Calculated properties

Q: What does GGA-PBEsol give for HfTa₂CN₂ (space group P-3m1)?
A: The ρ_calc is 14.68 g/cm³, the average nearest-neighbor distance is 2.206 angstrom, the lattice parameter a is 3.145 angstrom, the lattice constant c is 7.664 angstrom and the average of the 6 shortest interatomic distances from the Ta site is 2.218 angstrom.

Task: estimate the DFT-LDA result for a sheet of SnS2 (+3% biaxial strain in its plane).
Answer: average nearest-neighbor distance 2.578 angstrom, thickness excluding van der Waals radii 2.854 angstrom, shortest Sn nearest-neighbour distance 2.578 angstrom and largest Sn–ligand distance in the first coordination shell 2.578 angstrom

Task: estimate the PET-OMat-S (machine-learned potential) result for AgCuAl₂ (space group P-6m2).
Answer: E_f -0.09 eV atom⁻¹

Q: What does PET-OMat-S (machine-learned potential) give for CsKH₂ (space group R-3m)?
A: The atomic volume is 27.9 A^3/atom.

Task: estimate the r2SCAN meta-GGA result for SrTiPt₂Ga₂ (space group Imm2) (at 2 GPa).
Answer: atomic volume 19.2 A^3/atom

Task: estimate the GGA-PBEsol result for NiIrCo (space group P3m1) (remark: doubtful).
Answer: atomic volume 11.9 A^3/atom

Task: estimate the PBE+D3(BJ) result for InGa₂AlSe₄ (space group P3m1) (-1% equibiaxial strain in (0001)) (remark: doubtful).
Answer: me* 0.49 m0

Q: What does MEAM (force field) give for palladium?
A: The bulk modulus B is 196 GPa.
Experimentally, it has a bulk modulus of 195.4 GPa (0 K, low-temperature limit).

Q: What does DFT-LDA give for KLiTaNbO6 (space group R3)?
A: The atomic volume is 11.8 A^3/atom.

Task: estimate the GGA-PBE result for Co₄Al₃Fe (space group P4/mmm) (+1% equibiaxial strain in (100)).
Answer: total magnetic moment per atom 0.66 Bohr magnetons per atom

Task: estimate the GFN1-xTB (tight binding) result for SnSi₉ (space group I-4m2) (uniaxial [001] strain of +1%).
Answer: minimum optical phonon frequency ω_min at the Γ point (imaginary modes negative) 54.97 cm-1

Task: estimate the DFT-LDA result for RbLiTa2O6 (space group Amm2) (-3% biaxial strain in the (001) plane).
Answer: theoretical min. direct gap 3.206 eV

Task: estimate the GGA-PBEsol result for InGaAl₂N₄ (space group P-42m) (+1% equibiaxial strain in (001)).
Answer: minimum optical phonon frequency ω_min at the Γ point (imaginary modes negative) 151.3 cm-1 and direction-averaged optical dielectric constant 5.755

Task: estimate the GGA-PBEsol result for tetragonal lead titanate (space group P4mm).
Answer: minimum optical phonon frequency ω_min at the Γ point (imaginary modes negative) 87.03 cm-1

Task: estimate the GGA-PBEsol result for Al₃As₂Sb (space group P3m1).
Answer: mh* (harmonic average over directions) 0.270 m0, Voigt–Reuss–Hill shear modulus 33.62 GPa, VRH-averaged elastic modulus E 85.89 GPa, c11 113.2 GPa and c12 43.71 GPa

Task: estimate the GGA-PBEsol result for WCoCuAl (space group P4mm) (uniaxially strained by +2% along [100], zero transverse strain).
Answer: theoretical energy band gap 0.00 eV